Simulation summary

[DFT (r2SCAN)] rhombohedral TlBPAs (No. 160): formation enthalpy = 0.31 eV atom⁻¹
[PW91] orthorhombic Mn2PtNi5 (No. 65): net magnetic moment μ = 1.19 Bohr magnetons per atom
[SevenNet-0 (machine-learned potential)] monoclinic TaNb3C2N2 (No. 12), biaxial ε_∥ = +4.5%, (100) plane: volume per atom = 11.6 Å³ per atom
[DFT (r2SCAN)] rock-salt InN (Fm-3m): polycrystalline shear modulus in the Voigt-Reuss-Hill approximation = 106.6 GPa, E_Hill = 268.4 GPa, elastic tensor component C11 = 289.6 GPa, elastic tensor component C12 = 134.0 GPa, elastic tensor component C44 = 131.6 GPa
[DFT (PBE)] cubic Pt3Zn (No. 221), same cell size and shape as Pt3Sn: elastic tensor component C44 = 49.81 GPa, Poisson's ratio ν_H in the Hill approximation = 0.341, longitudinal sound velocity v_l (polycrystalline) = 3.217 km/s, isotropic aggregate V_S = 1.580 km/s, Θ_D (elastic) = 205.5 K
[PET-MAD-S 1.6 (machine-learned potential)] tetragonal BiTlTe2 (No. 140) (remark: doubtful: the cell is unstable against strain in DFT): elastic tensor component C11 = 30.90 GPa, elastic tensor component C12 = 13.01 GPa, elastic tensor component C13 = 12.40 GPa, elastic tensor component C33 = 45.24 GPa, elastic tensor component C44 = -29.69 GPa
[DFT (PBE)] orthorhombic BaAg2SnSe4 (No. 23), +3% uniaxial strain parallel to [001]: volume per atom = 29.9 Å³ per atom; vs experiment: unstrained BaAg2SnSe4 (I222): volume = 27.81 Å³/atom (298 K, diffraction)
[DFT (PBE)] cubic WO3 (No. 221), -2.4% uniaxial strain parallel to [111] (remark: doubtful): lowest q = 0 optical phonon frequency ν_opt (minus sign if imaginary) = -311.8 cm⁻¹
[r²SCAN+rVV10] Mo2Ta2S7Se (P3m1), on the lattice of Mo2V2S7Se (remark: doubtful): density of electronic states g(E) within roughly 0.4 eV on either side of the Fermi level = 0.326 states/eV per atom
[r²SCAN+D3(BJ)-ATM] hexagonal ZnSnN2 (No. 187): volume per atom = 14.6 Å³ per atom
[DFT-LDA] PbZrO2Se (P4mm), +2% biaxial strain in the (100) plane: volume per atom = 19.2 Å³ per atom
[DFT (PBEsol)] CdZnSeTe (P3m1): formation enthalpy = -0.42 eV atom⁻¹
[DFT (PBEsol)] monoclinic VMnAg5 (No. 8), [010], [001] shear strain component = +2.25% (remark: not the ground state): density of electronic states g(E) within roughly 0.2 eV on either side of the Fermi level = 0.786 states/eV per atom, spin polarisation near the Fermi level = 48.51 %, maximum spin magnetic moment on a single atom = 3.914 μB, E_strain = 1.879 meV/atom, shear stress component = 1.666 GPa
[r²SCAN+D3(BJ)] trigonal Si3As4 (No. 159): theoretical smallest valence-to-conduction band gap at the same k-point = 0.462 eV
[MACE-MPA-0 (machine-learned potential)] orthorhombic PbAl2ZrO6 (No. 44) (remark: without LO-TO splitting): top zone-centre optical mode = 717 cm⁻¹
[DFT (PBEsol)] B2 AlRh (Pm-3m): volume per atom = 13.1 Å³ per atom
[DFT (PBEsol)] hexagonal SnSb (No. 191), pressure: 1.5 GPa (remark: without LO-TO splitting): top zone-centre optical mode = 143 cm⁻¹
[DFT-LDA] rhombohedral InAlN2 (No. 160), same cell size and shape as InGaN2: CBM effective mass = 0.11 m_e
[DFT (PBEsol)] karrooite (MgTi2O5) (No. 63), biaxial ε_∥ = -2%, (100) plane (remark: doubtful): CBM effective mass = 1.77 m_e
[rev-vdW-DF2] rhombohedral InBN2 (No. 155): volume per atom = 12.9 Å³ per atom
[DFT-LDA] hexagonal HfZrVRe3 (No. 186), biaxial ε_∥ = +3%, (0001) plane: density of electronic states g(E) within roughly 0.4 eV on either side of the Fermi level = 0.807 states/eV per atom
[DFT (PBEsol)] tetragonal Ti2Ru4NiAl3 (No. 99): volume per atom = 13.4 Å³ per atom
[r²SCAN+D4] trigonal AlB3N4 (No. 156), biaxial ε_∥ = -2%, (11-20) plane: hole effective mass m_h* harmonically averaged over directions = 0.975 m_e
[SCAN] monoclinic TiTaWSi6 (No. 3), +1.5% uniaxial strain parallel to [001]: density of electronic states g(E) within roughly 0.2 eV on either side of the Fermi level = 0.326 states/eV per atom